DFT results

According to PBEsol, ReO3-type aluminum fluoride (-1% biaxial strain in the (001) plane) (remark: doubtful) has a hole effective mass m$_{h}$* harmonically averaged over directions of 2.571 m₀.

According to r2SCAN, TaW (space group Cmmm) has a transverse elastic wave velocity in the polycrystal of 2.013 km/s and a Debye temperature derived from elastic moduli of 263.5 K.

At the PBEsol level, SiTa (space group I$\bar{4}$m2) shows a N(E) within ~0.2 eV of E$_{F}$ of 0.542 states/eV per atom.

Measurements on SnS (Pnma) find a volume of 24.19 Å³/atom (diffraction). According to PET-OMat-S (machine-learned potential), tin monosulfide (space group P$\bar{6}$m2) has a mean atomic volume of 25 Å³/atom.

At the LDA level, BaCaVO$_{4}$ (space group I4mm) shows a crystal density of 5.427 g/cm^3, a mean distance to the closest neighbouring atom of 2.075 Å, a unit-cell edge length a of 3.772 Å, a unit-cell parameter c of 12.57 Å and a mean Ba-site bond distance (CN = 9) of 2.675 Å.

According to r2SCAN, MgHfO3 (space group R3m) has a Voigt–Reuss–Hill shear modulus of 24.11 GPa, an isotropic Young's modulus in the Voigt–Reuss–Hill (VRH) scheme of 68.22 GPa, an elastic constant C$_{11}$ of 237.0 GPa, an elastic constant C$_{12}$ of 119.7 GPa and an elastic constant C$_{13}$ of 75.14 GPa.

According to PBEsol, InAl$_{2}$N$_{3}$ (space group Cmc2$_{1}$) has a crystal density of 4.895 g/cm^3, a mean distance to the closest neighbouring atom of 1.940 Å, a unit-cell edge length a of 9.766 Å, a b of 5.616 Å, a unit-cell parameter c of 5.215 Å and a mean In-site bond distance (CN = 4) of 2.160 Å.

At the PBE level, BaTiSe$_{2}$H$_{2}$ (space group Pmm2) shows a hole effective mass m$_{h}$* harmonically averaged over directions of 0.367 m₀.